Computed values

## wurtzite magnesium telluride
rev-vdW-DF2 results
enthalpy of formation: -0.88 eV atom⁻¹
measured: formation enthalpy = -209.3 kJ/mol (wurtzite, 298 K)

## bytízite (Cu$_3$SbSe$_3$)
HSEsol results
computed band gap: 1.36 eV
measured: optical gap = 0.95 eV (roughly, from a Tauc plot for an indirect gap, at room temperature, by optical absorption, on a powder)